With PET-OMat-S (machine-learned potential), we obtain for HfNiSi [P4/nmm] (remark: without LO-TO splitting) a highest zone-center phonon of 367 cm⁻¹.
Calculations on 2H-WS2 [P63/mmc] (+2.25% shear strain between [11-20] and [0001]) with BEEF-vdW yield a lowest optical phonon at the zone centre (negative if imaginary) of 13.21 cm⁻¹.
With r2SCAN+rVV10, we obtain for B2 CoFe a volume of 11.3 Å³ per atom. Experiment gives CoFe (Pm-3m) a volume of 11.66 Å³/atom (diffraction).
Calculations on Re3Si4 [I4/mmm] with PET-MAD-S 1.6 (machine-learned potential) yield a lowest optical phonon at the zone centre (negative if imaginary) of 78.30 cm⁻¹.
With DFT-LDA, we obtain for SrHfF6 [R-3m] an electron effective mass of 0.59 electron masses.
Calculations on InGa4P5 [I-4m2] with evGW@r2SCAN yield a calculated band gap of 2.11 eV.
With DFT-LDA, we obtain for TaRuCo [P63/mmc] (-3% uniaxial strain along [0001]) a calculated band gap of 0.00 eV.
Calculations on BaSrAlTaO6 [F-43m] with DFT (PBEsol) yield a volume of 12.2 Å³ per atom.
With r2SCAN meta-GGA, we obtain for Y3TeS2 [P-3m1] a density of states within about 0.2 eV of the Fermi level of 0.511 states/eV per atom, a Drude plasma energy (mean over directions) of 4.065 eV, a Drude plasma energy (in the basal plane) of 4.278 eV, a Drude plasma energy (along c) of 3.601 eV, a resistivity times mean free path, ρλ (mean over directions) of 16.88 10⁻¹⁶ Ω m² and a resistivity times mean free path, ρλ (in the basal plane) of 15.61 10⁻¹⁶ Ω m².
Calculations on Ba3Sc4O9 [R-3] with DFT (PBEsol) yield a formation energy of -3.36 eV per atom.
Calculations on rhombohedral barium titanate (biaxially strained by -0.8% in the (11-20) plane) with r2SCAN meta-GGA yield a lattice constant a of 5.651 Å, a lattice constant c of 6.938 Å, a density of 6.020 g/cm³, a mean distance to the nearest neighbour of 2.053 Å, a shortest distance from Ti to its first shell of neighbours of 1.874 Å and a longest distance from Ti to its first shell of neighbours of 2.149 Å. When unstrained BaTiO3 (P4mm) is measured, the density is 6.02 g/cm³ (300 K). When unstrained BaTiO3 (R3m) is measured, a = 5.656, c = 6.953 Å (diffraction).
Calculations on HfNbMo3 [R3m] with LAK yield a volume of 17.9 Å³ per atom.
With DFT (PBEsol), we obtain for PdAu2AgIn [P3m1] (on the lattice of CoAu2AgIn) (remark: without LO-TO splitting) a highest zone-center phonon of 199 cm⁻¹.
With DFT (PBEsol), we obtain for CaZnRuSi2 [I-4m2] a formation energy of -0.47 eV per atom.
With SCAN+rVV10, we obtain for AuSb [Fm-3m] a volume of 22.3 Å³ per atom.
With r2SCAN meta-GGA, we obtain for half-Heusler ScAuSn (uniaxial strain ε = -1% along [001]) a calculated band gap of 0.18 eV.